## CaPtZn2 in Cmcm
r2SCAN meta-GGA results
E_form: -0.66 eV/atom

## RbTe in #189
r2SCAN meta-GGA results
E_form: -1.02 eV/atom

## ILi in #194
r2SCAN+rVV10 results
E_form: -1.36 eV/atom
measured: ILi (Fm-3m): formation enthalpy = -270.08 kJ/mol (single crystal, 298.15 K, solution calorimetry)

## Li3O4Ta in #13
r2SCAN meta-GGA results
E_form: -2.72 eV/atom

## Na2Pb2S3 in #15
r2SCAN+rVV10 results
E_form: -0.91 eV/atom

## F7RhSr in #12
r2SCAN meta-GGA results
E_form: -2.43 eV/atom

## Fe3Ga2Ge in P6/mmm
r2SCAN meta-GGA results
E_form: -0.10 eV/atom

## FeTiI4 in P-3m1
r2SCAN+U results
E_form: -0.72 eV/atom

## KTlPb2S3 in C2
r2SCAN+rVV10 results
E_form: -0.72 eV/atom

## NaV2F6 in P312
PBE+U results
E_form: -3.13 eV/atom

## Tl2GeBr4Cl2 in Imm2
r2SCAN+rVV10 results
E_form: -0.90 eV/atom

## Ca2La3S8Tl3 in #166
r2SCAN meta-GGA results
E_form: -1.87 eV/atom

## Li2NpO3 in #65
r2SCAN meta-GGA results
E_form: -2.79 eV/atom

## Ag2FeGeSe4 in I-42m
r2SCAN meta-GGA results
E_form: -0.26 eV/atom
measured: Ag2FeGeSe4 (phase not stated): formation enthalpy = -228.7 kJ/mol, or -0.2963 eV/atom (298 K, first of two phase regions, EMF of galvanic cells)

## HfO6ReSr2 in #87
r2SCAN meta-GGA results
E_form: -2.97 eV/atom

## ClHS in #81
r2SCAN+D4 results
E_form: -0.21 eV/atom

## HLiO in #1
r2SCAN+rVV10 results
E_form: -1.63 eV/atom
measured: HLiO (tetragonal, P4/nmm): formation enthalpy = -484.9 kJ/mol (298 K)

## CsF3Tl in #225
DFT (PBE) results
E_form: -2.24 eV/atom

## InIr3S6 in #7
r2SCAN meta-GGA results
E_form: -0.51 eV/atom

## SrIrP in P-6m2
r2SCAN+rVV10 results
E_form: -0.95 eV/atom

## MoTe2 in R-3m
r2SCAN+rVV10 results
E_form: -0.30 eV/atom
measured: MoTe2 (P21/m): formation enthalpy = -84 kJ/mol (powder, 298.15 K, quoted from O'Hare and Hope)

## HoNiSb2 in P4/nmm
r2SCAN meta-GGA results
E_form: -0.73 eV/atom

## La2O4SeSi in #13
DFT (PBE) results
E_form: -2.99 eV/atom

## Cl3Mo in #221
r2SCAN+U+rVV10 results
E_form: -1.01 eV/atom
measured: Cl3Mo (phase not stated): formation enthalpy = -92.5 kcal/mol (298 K)